PBEsol gives a neutral missing Pd atom (VPd) in HfFePdAl in I-4m2, No. 119 (32-atom supercell, referenced to the pure elements) a defect formation enthalpy ΔHf of 1.5 eV.

v2-sregTM predicts that Ta3ReSe8 in Imm2 has a DOS near EF (about ±0.4 eV) of 0.378 states/eV per atom.

HSE06 gives As substituting for S (site 2 of 2) in Cu2HgSnS3Te in Cm (1 in 12) a DOS near EF (about ±0.4 eV) of 0.208 states/eV per atom.

r2SCAN gives a substitutional Ni impurity at the Co site (NiCo) in La5CoSn in P4/mmm, No. 123 (1 out of 4) a ΔE_sub of -0.6 eV.

HSE06 predicts that K4Y2Sb2Se7I in P1, No. 1 (pair in the middle configuration) (remark: doubtful: it includes the strain energy of another functional's geometry) has a pair association energy (negative favors association) of -0.674 eV.

PBEsol predicts that a slab model of the (100) surface of YbRu2Si2 (t ≈ 8 Å, outermost Ru atoms replaced with Au) has a computed energy gap of 0.0 eV.

r2SCAN+D3(BJ) predicts that Cu3AlIn2Se6 in C2, No. 5 (remark: doubtful) has a relative permittivity εr (electronic contribution, averaged over directions) of 7.414 and a direction-averaged n(0) of 2.723.

r2SCAN+SOC predicts that Y4SnBi2 in I-42d has a DOS near EF (about ±0.4 eV) of 0.871 states/eV per atom.

sX-LDA predicts that the (11-20) surface of ZnAl4As4Se in R3m, No. 160 (8.0 Å slab) (remark: doubtful: it includes the strain energy of another functional's geometry) has a γ_surf of 0.9 J/m2.

r2SCAN gives RbInPo in Cmcm, No. 63 a volume per atom of 42 A^3/atom.

PBEsol predicts that the neutral H interstitial (H_{i}) in La2Au3ZnGa4 in P-4m2, No. 115 (supercell of 30 atoms) has a DOS near EF (about ±0.4 eV) of 0.438 states/eV per atom.

r2SCAN+SOC gives the (110) surface of YZr2Ga in Cmcm, No. 63 (4.2 Å slab) a γ_surf of 1.6 J/m2.

PET-OMat-S (machine-learned potential) predicts that a neutral missing Ti atom (VTi) in Ti2RuPt5 in Pbam, No. 55 (32-atom supercell, referenced to the pure elements) has a defect formation enthalpy ΔHf of 3.9 eV.

PBEsol predicts that a neutral Se-on-Pt antisite (SePt) in PtSeTe in P21/m, No. 11 (24-atom supercell, referenced to the pure elements) has a defect formation enthalpy ΔHf of 1.4 eV.

PBEsol gives the (0001) surface of tin (Sn) in P63/mmc, No. 194 (3.8 Å film with H-terminated surfaces) an ionization potential (IP) of 4.9 eV.

LDA gives BaSr3Bi2S in I4mm, No. 107 an E_form of -1.3 eV atom⁻¹.

HSE06 predicts that a neutral missing C atom (VC) in Ti8AlC4 in I4/m, No. 87 (supercell of 26 atoms) has a DOS near EF (about ±0.4 eV) of 0.461 states/eV per atom.

HSEsol predicts that an isolated sheet of PbFI in P4/nmm, No. 129 (1 ML) has an ionization potential (IP) of 7.2 eV.

Experimentally, ZnTiO3 (R3c) has a = 5.095, c = 13.718 Å (powder X-ray diffraction). r2SCAN predicts that LiNbO3-type ZnTiO3 in R3c has a lattice parameter a of 5.092 Å and a c lattice constant of 13.76 Å.

HSE03 predicts that P substituting for As (next to 1 Ga and 3 In) in In6GaAs3Sb4 in P1 (1 in 6) has a computed electronic gap between occupied and empty levels of 0.000 eV.

LDA gives the (11-20) surface of BeZnS2 in Cm, No. 8 (3.6 Å slab) a computed smallest direct gap of 3.627 eV.

PBEsol gives Ge substituting for Al (12-fold site) in Mn2CoAl3 in P4/mmm (1 in 12) a DOS near EF (about ±0.4 eV) of 0.527 states/eV per atom, a spin polarization ratio near the Fermi energy of -28.62 %, a net spin magnetization integrated over the cell of 17.49 μB and a highest spin magnetic moment among all atomic sites of 2.208 μB.

r2SCAN gives a neutral missing Ru atom (VRu) in LaRuSn in C2/m, No. 12 (supercell of 36 atoms) an average outward displacement of the defect's nearest neighbors of -0.013 Å and a largest atomic shift in the host crystal of 0.111 Å.

HISS gives the (010) surface of InAl3As3Sb in Cm (10.4 Å film) (remark: doubtful: it includes the strain energy of another functional's geometry) a γ_surf of 0.7 J/m2.